Simulation summary

crystal  space group  system  theory  result  lab value
SrAl4  I4/mmm  -  revPBE+D3(BJ)  density of states within about 0.2 eV of the Fermi level 0.231 states/eV per atom  -
beta-Si3N4  P63/m  -2.4% biaxial strain in the (0001) plane  DFT-PBEsol  lowest optical phonon at the zone centre (negative if imaginary) 154.2 cm⁻¹; mean electronic relative permittivity 4.289  unstrained Si3N4 (P63/m): electronic permittivity 4